Calculated properties

compound & symmetry & system & method & atomic volume [Å³ per atom] & experimental value \\
\hline
cubic Fe$_{3}$Si & Fm$\bar{3}$m, #225 & -2.4% uniaxial strain along [110] & r²SCAN & 11.2 & unstrained Fe3Si (Fm-3m): volume = 11.24 Å³/atom (diffraction) \\
orthorhombic HfNb$_{2}$TaC$_{4}$ & Pmmm, #47 & - & r²SCAN & 11.5 & - \\
hexagonal Hf$_{2}$Si & P6$_{3}$/mmc, #194 & - & r²SCAN & 18.2 & - \\
Ge2AsP & I41md & - & r²SCAN & 19.1 & - \\